According to HISS, AlCoTi [I4mm] (-1.5% strain applied along the [001] axis) has an atomic volume of 13.1 Å3/atom.
At the LDA level, Zn7SeTe6 [R3m] shows an atomic volume of 26.5 Å3/atom.
In experiments on AsCu3S4 (Pmn21) at ambient pressure, the volume is 18.27 Å³/atom (diffraction). At the PBEsol+D3(BJ) level, AsCu3S4 [P-43m] (external pressure of 0.5 GPa) shows an atomic volume of 17.2 Å3/atom.
In the lab, CuAlO2 (R-3m) shows a volume of 10.04 Å³/atom (diffraction). According to PBEsol, delafossite copper(I) aluminate [R-3m] has an atomic volume of 9.9 Å3/atom.
At the PBEsol level, MoO4Sn [P213] ((001) biaxial strain, ε = +3%) shows an atomic volume of 16.8 Å3/atom.
At the r2SCAN+D3(BJ) level, GaN2Sc [P4/nmm] shows an atomic volume of 10.4 Å3/atom.
At the HISS level, AsMnOSc [P4/nmm] ((001) biaxial strain, ε = +1%) shows an atomic volume of 16.5 Å3/atom.
According to HSE06, ZnHgSe2 [P3m1] has an atomic volume of 26.3 Å3/atom.
In the lab, Ag (Fm-3m) shows a volume of 17.06 Å³/atom (diffraction). At the r2SCAN level, elemental silver (Ag) shows an atomic volume of 17.3 Å3/atom.
According to PET-OMAD-S (machine-learned potential), Cu4AlGaS6 [Cm] (+2.4% biaxial strain in the (001) plane) has an atomic volume of 18.3 Å3/atom.
At the r2SCAN+D3(BJ)-ATM level, RuTa2W2 [Fmmm] shows an atomic volume of 16.1 Å3/atom.
According to PET-MAD-S 1.6 (machine-learned potential), NSnV3 [Pm-3m] has an atomic volume of 12.9 Å3/atom.